DFT results

formula & space group & case & lab value & theory & remark & result \\
\hline
ZrHf2CN2 & C2 & - & - & r2SCAN & - & volume per atom 12.1 A^3/atom \\
MgCdSSe (11-20) surface & P3m1, No. 156 & 16.7 Å film & - & PBE+D3(BJ) & - & calculated smallest direct gap 2.160 eV \\
In5Al2As5Sb2 & R3m, No. 160 & Si dopant on an Al site (next to 1 As and 3 Sb), 25% Si & - & r2SCAN & - & lattice parameter a 4.350 Å; c-axis length 73.60 Å; average nearest-neighbor distance at the 4-coordinate dopant site 2.556 Å; volume change per atom 0.029 % \\
MgZn2S3 (0 1 0) surface & Cm, No. 8 & 11.5 Å film & - & PBE & doubtful: it includes the strain energy of another functional's geometry & γ_surf 0.48 J/m2 \\
MgCdZnTe3 (10-10) surface & P63mc, No. 186 & 3.9 Å film & - & PBEsol & - & mean nearest-neighbour (NN) spacing 2.654 Å; extent of the slab's atomic coordinates along the surface normal 2.094 Å; minimum nearest-neighbour distance 2.563 Å \\
Na2PdC2 & P-3m1, No. 164 & Ag dopant on a Pd site, 1 in 6 & - & PBEsol & doubtful & total magnetic moment per cell 0.288 μ_B; largest on-site spin moment 0.009 μ_B \\
CoCuAl3 & P3m1 & (11-20) surface, 8.1 Å film & - & MACE-MPA-0 (machine-learned potential) & - & γ_surf 1.48 J/m2 \\
AlAsN2O & Cc & Sn substituting for Al, 1 in 6 & - & PBEsol & - & lattice parameter a 9.556 Å; b 5.830 Å; c-axis length 5.099 Å; average nearest-neighbor distance at the 4-coordinate dopant site 2.117 Å; volume change per atom 3.239 % \\
ScGaN2 (11-20) surface & P3m1, No. 156 & 8.4 Å film & - & PBE & - & calculated smallest direct gap 1.796 eV \\
Ge2Sn (11-20) surface & P-3m1, No. 164 & 6.3 Å film, hydrogen-capped & - & r2SCAN & - & ionization energy 4.78 eV \\
potarite (PdHg) & P4/mmm, No. 123 & - & formation enthalpy -11.3 kcal/mol & PBE & - & formation energy per atom -0.17 eV atom⁻¹ \\
ZrTiSi4 & Amm2, No. 38 & - & - & PBEsol & - & lattice parameter a 3.610 Å; b 3.597 Å; c-axis length 14.01 Å; calculated density 4.591 g/cm3; mean nearest-neighbour (NN) spacing 2.529 Å; minimum nearest-neighbour distance 2.405 Å \\
Mg2SiGeO6 & Cm & neutral Mg vacancy (6-fold site), 30-atom cell, from the pure elements & - & PBEsol & doubtful: it includes the strain energy of another functional's geometry & E_form 8.30 eV \\
ZrTi2Si3O12 & P1, No. 1 & - & - & HSE06 & - & calculated bandgap energy 5.89 eV \\
MnSb4 & C2/m, No. 12 & - & - & PET-OMat-S (machine-learned potential) & - & lowest q = 0 optical phonon frequency ν_opt (minus sign if imaginary) 59.36 cm⁻¹ \\
rutile SnO2 & - & - & band gap 3.6 eV (300 K, optical) & r2SCAN & - & calculated bandgap energy 1.73 eV \\
InGaAsSb & R3m & (11-20) surface, 8.5 Å film & - & LDA & - & electron affinity 4.17 eV \\
PdAl & - & (001)-cut slab, about 7 Å thick, with Ge for the outermost Al & - & PBE & - & electronic DOS in a window of about ±0.2 eV centered on the Fermi energy 0.333 states/eV per atom \\
YLuB4C4 & P4/m & - & - & PBEsol & - & incompressibility 190 GPa \\
Ti2S3Se & Cm, No. 8 & - & - & PBE+D3(BJ) & - & mean layer spacing 5.840 Å \\
Si2CGe & R3m, No. 160 & neutral Ge-on-Si antisite defect (next to 1 C), 28-atom cell, from the pure elements & - & LDA & doubtful: it includes the strain energy of another functional's geometry & E_form 0.51 eV \\
GaAlS3 (0 1 0) surface & C2/m, No. 12 & 5.4 Å film & - & PBEsol & doubtful: the cells may differ in a second way, such as a distortion that only some of them made, so their differences needn't come from the stated change & mean nearest-neighbour (NN) spacing 2.239 Å; extent of the slab's atomic coordinates along the surface normal 6.315 Å; minimum nearest-neighbour distance 2.199 Å \\
SmSI-type HfNCl & - & O dopant on a N site, under +1.6% of biaxial strain in the (0001) plane (on the ordered crystal's own axes), 1 in 8 & undoped HfNCl (β, R-3m): band gap 3.5 eV (indirect, approximate) & r2SCAN+D3(BJ) & - & calculated widest gap in the density of states around E_F 2.628 eV; calculated energy gap between occupied and unoccupied states 0.000 eV \\
PdNiSi2 (0 1 0) surface & Pmn21, No. 31 & 10.7 Å film & - & vdW-DF & - & electron work function 4.68 eV \\
VWSi4 & C2/m & (110) surface, 5.9 Å film & - & PBE & - & mean nearest-neighbour (NN) spacing 2.510 Å; extent of the slab's atomic coordinates along the surface normal 4.676 Å; minimum nearest-neighbour distance 2.485 Å \\
Li3Ga2AlO6 (0 1 0) surface & C2/m, No. 12 & 8.6 Å film & - & PBEsol & - & γ_surf 1.71 J/m2 \\
NiRuCuAl & F-43m & Pd substituting for Ni, 1 in 8 & - & PBE & - & lattice parameter a 5.907 Å; average nearest-neighbor distance at the 8-coordinate dopant site 2.634 Å; volume change per atom 1.292 % \\
ZrTaC2 (1 1 0) surface & P4/mmm, No. 123 & 4.6 Å film & - & LDA & doubtful: it includes the strain energy of another functional's geometry & γ_surf 2.17 J/m2 \\
CaHgSb (10-10) surface & P-62m, No. 189 & 6.9 Å film & - & PBEsol & - & electron work function 3.92 eV \\
HgZnSe2 & P3m1, No. 156 & Sb dopant on a Se site (next to 3 Hg and 1 Zn), 1 in 16 & - & PBEsol & doubtful: the moment doesn't fit the electron count, so bands are partly filled on this k-mesh & total magnetic moment per cell 0.670 μ_B; largest on-site spin moment 0.112 μ_B \\
MgCd4Se5 & R3m & (11-20) surface, 8.7 Å film & - & PBE & - & mean nearest-neighbour (NN) spacing 2.607 Å; extent of the slab's atomic coordinates along the surface normal 7.034 Å; minimum nearest-neighbour distance 2.536 Å \\
CuBr2 & C2/m, No. 12 & 2D slab, 1 layer & - & PBE+D3(BJ) & - & cleavage energy 0.30 J/m2 \\